First-principles data

CsInW2O8 in P-3m1 by GW (G0W0 from r2SCAN) -> calculated lowest direct band-gap energy E_dir 6.989 eV
MgGa2Se2Te2 in C2, +1% biaxial strain in the (100) plane by HSE -> calculated lowest direct band-gap energy E_dir 2.283 eV
BaCaBiTaO6 in Cm, on the lattice of BaSrBiTaO6 by evGW0@PBEsol -> calculated lowest direct band-gap energy E_dir 4.159 eV
ordered Mg0.5Zn0.5O in P-4m2, at 15 GPa by DD-r2SCANH -> calculated lowest direct band-gap energy E_dir 5.240 eV; vs experimental value: Mg0.5Zn0.5O (alloy, P63mc): band gap 4.5 eV (film)
defect chalcopyrite CdAl2Te4 in I-4 by HSE -> calculated lowest direct band-gap energy E_dir 2.505 eV
AlTe in R-3m, +1.5% biaxial strain in the (0001) plane, other dimensions held by evGW0@r2SCAN -> calculated lowest direct band-gap energy E_dir 2.398 eV
TiO2-II in Pbcn by PBEsol+U -> calculated lowest direct band-gap energy E_dir 2.765 eV; vs experimental value: TiO2 (anatase, I41/amd): smallest direct gap 3.98 eV (experiment quoted from earlier work)
ordered Sr0.5Ca0.5Bi2O4 in Cm, +2.4% biaxial strain in the (100) plane, other dimensions held by HSE06+D3(BJ) -> calculated lowest direct band-gap energy E_dir 3.883 eV
Na3TaS2Se2 in Fmm2 by r2SCANh -> calculated lowest direct band-gap energy E_dir 2.794 eV
TaN in I4_1md, +2.4% biaxial strain in the (001) plane, other dimensions held by evGW0@PBEsol -> calculated lowest direct band-gap energy E_dir 1.075 eV
ordered K0.5Na0.5Se3At in R3 by AK13 -> calculated lowest direct band-gap energy E_dir 1.527 eV
AgTl2TaO4 in Cm, on the lattice of KTl2TaO4 by TPSSh -> calculated lowest direct band-gap energy E_dir 3.573 eV